K4UO2(CO3)3 (C2/c): calculated and measured properties

Volume. Calculations give 15.52 Å³/atom with HSE06 and 15.1 Å³/atom with r²SCAN. Experiment gives 15.06 Å³/atom (diffraction) and 15.09 Å³/atom (diffraction).

Density. Calculations give 3.42 g/cm³ with HSE06 and 3.51 g/cm³ with r²SCAN. Experiment gives 3.531 g/cm³ (agricolaite, calculated from X-ray cell, X-ray density).